First-principles data

According to r2SCAN+D3(BJ), MgLa2TiO6 in C2/m (remark: without LO-TO splitting) has a top zone-centre optical mode of 738 cm⁻¹. As measured, MgLa2TiO6 (P21/c) has a highest zone-centre phonon of 722.2 cm⁻¹ (powder, Raman).